| Crystal | Symmetry | System | Method | Remark | Static dielectric constant | lab value |
|---|---|---|---|---|---|---|
| B1 MgSe | - | uniaxial strain ∥ [110]: +0.75% | r²SCAN | - | 17.5 | - |
| trigonal Na3Cl2I | P-3m1, no. 164 | under biaxial strain of +2.4% in the (0001) plane | GGA-PBE | - | 8.4 | - |
| rhombohedral MgGeN2 | R-3m, no. 166 | +1.6% axial strain along [0001] at fixed cross-section | GGA-PBE | - | 25.6 | - |
| hexagonal GaAs | P63mc, no. 186 | at the lattice parameters of GaP | GGA-PBEsol | doubtful | 12.7 | unstrained GaAs (F-43m): static permittivity = 13.1 (300 K) |
| BAlN2 | P3m1 | - | GGA-PBE | - | 10.7 | - |
| CsBrF6 | R-3 | -2.25% uniaxial strain along [0001], other dimensions held | GGA-PBEsol | - | 6.4 | - |
| SiO2 | P3121 | +3.6% biaxial strain in the (0001) plane, other dimensions held | r²SCAN | - | 4.3 | unstrained SiO2 (quartz, P3121): static permittivity = 4.5 (at 1.8 GHz) |
| w-BN | P63mc | +1% biaxial strain in the (11-20) plane | GGA-PBEsol | - | 6.9 | unstrained BN (cubic): static permittivity = 7.1 (polycrystal, 298 K, hot-pressed compact of crystallites, infrared reflectivity oscillator analysis) |
| SnGeSiN4 | Cm | - | GGA-PBEsol | doubtful | 17.1 | - |
| trigonal ScCu2InO4 | P-3m1, no. 164 | - | GGA-PBE | doubtful | 11.9 | - |
| monoclinic ordered Mg0.5Zn0.5O | C2/m, no. 12 | - | GGA-PBE | - | 17.9 | - |
| HfSiC2 | P3m1 | - | GGA-PBE | doubtful | 18.7 | - |
| cubic CdSc2O4 | Fd-3m, no. 227 | - | GGA-PBEsol | - | 16.5 | - |
| tetragonal CaHCl | P4/nmm, no. 129 | - | GGA-PBE | - | 8.4 | - |
| rhombohedral ordered WSe0.25S1.75 | R3m, no. 160 | under biaxial strain of +1% in the (0001) plane | PBE+D3(BJ) | - | 12.2 | - |
| cubic BaHF | F-43m, no. 216 | at the lattice parameters of SrHF | GGA-PBEsol | - | 6.8 | - |
| tetragonal SnO2 | I41/amd, no. 141 | at the lattice parameters of TiO2 | GGA-PBEsol | - | 9.8 | unstrained SnO2 (cassiterite, P42/mnm): static permittivity = 14 (natural mineral, dielectric-liquid separation method) |
| rhombohedral CaCl2 | R-3m, no. 166 | - | PBE+D3(BJ) | - | 5.5 | CaCl2 (deformed rutile, Pnnm): static permittivity = 10.5 |
| 2H-ZnS | - | uniaxial strain ∥ [0001]: +0.5% | GGA-PBE | - | 9.3 | unstrained ZnS (F-43m): static permittivity = 8.9 (300 K, oscillator fit to infrared reflectivity) |
| Ga2SeS | P63mc | -2% uniaxial strain along [1-100] | PBE+D3(BJ) | - | 9.5 | - |
| antifluorite Rb2S | - | - | GGA-PBE | - | 6.6 | - |
| zinc-blende CdS | - | pressure: 2 GPa | GGA-PBEsol | doubtful | 9.5 | CdS (P63mc) at ambient pressure: static permittivity = 9.02 (300 K, for shear acoustic mode) |
| ferroelectric CsH2PO4 | - | under biaxial strain of -2.4% in the (001) plane, other dimensions fixed | r²SCAN | - | 5.5 | unstrained CsH2PO4 (P21/m): static permittivity = 6.15 (285 K, at 9.5 GHz) |
| chalcopyrite AgAlTe2 | - | - | r²SCAN | - | 9.5 | - |
| InGa2Al3N6 | P3m1 | - | GGA-PBE | doubtful | 10.3 | - |
| rhombohedral LiNCO | R3m, no. 160 | - | GGA-PBEsol | - | 7.9 | - |
| fluorite HfO2 | - | pressure: 4 GPa | GGA-PBE | - | 34.7 | HfO2 (Fm-3m) at ambient pressure: static permittivity = 22 (single crystal, 298 K, stabilized with 15% yttria) |
| cubic HfSiO4 | F-43m, no. 216 | under biaxial strain of -0.75% in the (001) plane | GGA-PBE | - | 3.9 | unstrained HfSiO4 (I41/amd): static permittivity = 9.71 (powder, LCR meter at 1 MHz) |
| O3-NaRhO2 | - | under biaxial strain of -0.75% in the (0001) plane | GGA-PBEsol | - | 10.1 | - |
| monoclinic MgScGaSnN4 | Pm, no. 6 | under biaxial strain of +2.4% in the (100) plane | GGA-PBEsol | doubtful | 12.7 | - |
| trigonal Mg2Zn4SSe5 | P3m1, no. 156 | - | GGA-PBE | - | 9.4 | - |
| cubic perovskite RbCdF3 | - | - | GGA-PBEsol | - | 17.6 | - |